inverse perovskite Ca$_{3}$SnO; PBEsol (remark: doubtful); softest optical mode frequency at q = 0 (negative if unstable) 115.3 cm-1
ordered GaP$_{0.2}$As$_{0.8}$ (space group I-4); GW (G0W0 from PBE); calculated minimum direct band gap 1.198 eV; vs measured: GaP0.2As0.8 (alloy, F-43m): band gap = 1.65 eV (300 K, direct, electroreflectance)
La$_{3}$MnPbO$_{8}$ (space group Cmcm); PBE+U; volume per atom 16.3 Å3/atom
Mg$_{2}$GeSnO$_{6}$ (space group Cc), +1.5% equibiaxial strain in (100); r2SCAN; calculated minimum direct band gap 2.822 eV
Sr$_{2}$TiRuO$_{6}$ (space group P4/mmm); PBEsol; DOS within ~0.2 eV of E$_{F}$ 0.355 states/eV per atom
Cu$_{5}$S$_{2}$Se$_{2}$Te (space group R3m); RPBE; DOS within ~0.2 eV of E$_{F}$ 0.940 states/eV per atom
ordered Ge$_{0.5}$Si$_{0.5}$O$_{2}$ (space group Imm2), at p = 7.5 GPa; PBEsol; volume per atom 15.5 Å3/atom
KAlMo$_{2}$O$_{8}$ (space group P-3m1), (0001)-plane biaxial strain: +2.4%, cell clamped out of plane; PBE (remark: doubtful); hole effective mass m$_{h}$* harmonically averaged over directions 3.040 m0
Ba3Mn2O8 (space group R-3m), +1.5% uniaxial strain along [0001]; WC; net spin moment 0.31 μB per atom
α-BeI$_{2}$ (space group Ibam), uniaxially strained by -0.8% along [001]; PBE+D3(BJ); calculated VBM–CBM gap 3.79 eV
As$_{2}$Te$_{2}$Se (space group R3m), in the As$_{2}$Te$_{2}$S lattice; PBE+D3(BJ) (remark: doubtful); c$_{44}$ 67.32 GPa; Poisson's ratio (Voigt–Reuss–Hill average) 0.257; longitudinal sound speed in the polycrystalline material 4.319 km/s; polycrystalline shear wave velocity 2.472 km/s; Debye temperature from elastic wave velocities 283.2 K
HfTa5C6 (space group P-3m1), +2.4% uniaxial strain along [0001]; PET-OMat-S (machine-learned potential); elastic strain energy 7.923 meV per atom; uniaxial stress σ (positive in tension) 9.193 GPa
K$_{2}$NaCl$_{3}$ (space group P-3m1), +1.2% equibiaxial strain in (0001); PBE; softest optical mode frequency at q = 0 (negative if unstable) 68.48 cm-1; mean high-frequency relative permittivity 2.351; polarization-averaged long-wavelength refractive index 1.533; optical anisotropy Δn (n$_{e}$ − n$_{o}$) 0.000
Ta$_{4}$Co$_{6}$RuCu (space group Cm); PBEsol; mean bond length between the Ru site and its 12 nearest neighbours 2.610 Å
MgZnSSe (space group Pmm2), uniaxially strained by +2% along [001]; PBE; longest Mg bond length in the first coordination shell 2.571 Å; mean strain normal to the load axis -0.747 %
WMoS$_{2}$Se$_{2}$ (space group P3m1); PBE+D3(BJ); hole effective mass m$_{h}$* harmonically averaged over directions 0.808 m0
Ti$_{3}$MoSi$_{2}$C$_{6}$ (space group C2), +2% equibiaxial strain in (001); MS2; DOS within ~0.4 eV of E$_{F}$ 0.445 states/eV per atom
SbNbC$_{2}$, nanosheet, ΔL/L$_{0}$ = +2.4% along the in-plane direction orthogonal to a shortest lattice vector, other dimensions clamped; PBEsol (remark: doubtful); VBM depth below vacuum 5.78 eV
Hf3ZrN4 (space group Pm-3m); LDA; Poisson's ratio (Voigt–Reuss–Hill average) 0.252; longitudinal sound speed in the polycrystalline material 6.553 km/s; polycrystalline shear wave velocity 3.774 km/s; Debye temperature from elastic wave velocities 557.1 K
Hg2STe (space group P3m1), +2% uniaxial strain along [0001]; Stillinger-Weber (force field); volume per atom 29.2 Å3/atom
In$_{2}$GaTe$_{2}$S$_{2}$ (space group Pm), uniaxially strained by +1% along [100]; PBE+D3(BJ); DOS within ~0.4 eV of E$_{F}$ 0.270 states/eV per atom; elastic strain energy 0.242 meV per atom; uniaxial stress σ (positive in tension) 0.328 GPa
Zn2SnSiO6 (space group R3), +2.4% biaxial strain in the (0001) plane; PBE+D3(BJ); hole effective mass m$_{h}$* harmonically averaged over directions 2.714 m0
Zn$_{2}$GaAl$_{3}$O$_{8}$ (space group Cm), (001)-plane biaxial strain: +1.5%, cell clamped out of plane; PBE (remark: doubtful); hole effective mass m$_{h}$* harmonically averaged over directions 1.465 m0
SrPbZr$_{2}$O$_{6}$ (space group I-42m), in the SrPbTi$_{2}$O$_{6}$ lattice; PBEsol; average nearest-neighbor distance 2.077 Å; mean bond length between the Zr site and its 6 nearest neighbours 1.998 Å
B$_{3}$N$_{2}$P (space group P3m1); LDA; DOS within ~0.4 eV of E$_{F}$ 0.056 states/eV per atom
Mg2ZnO3 (space group C2/m), C2/m order with 44% unlike pairs; PBEsol; formation energy from the elements -2.35 eV/atom
LuCuNBr (space group P3m1), on the lattice of LuCuNI; r2SCAN; calculated minimum direct band gap 2.278 eV
AlSb; PBE (remark: doubtful); effective mass of electrons 0.17 m0; vs measured: electron mass = 0.39 m_e (zincblende, X minimum)
PtLi (space group Pm-3m); optB86b-vdW; volume per atom 12.6 Å3/atom; vs measured: PtLi (P-6m2): volume = 13.62 Å³/atom (diffraction)
MoSSe, sheet; PBEsol; electron affinity (EA) 4.00 eV
YPb$_{3}$ (space group Pm-3m); optB88-vdW; volume per atom 29.0 Å3/atom; vs measured: volume = 28.05 Å³/atom (diffraction)
In8P3As5 (space group Pm), +2% biaxial strain in the (001) plane, other dimensions held; PBEsol; elastic strain energy 9.075 meV per atom; average in-plane normal stress (+ tensile, − compressive) 2.563 GPa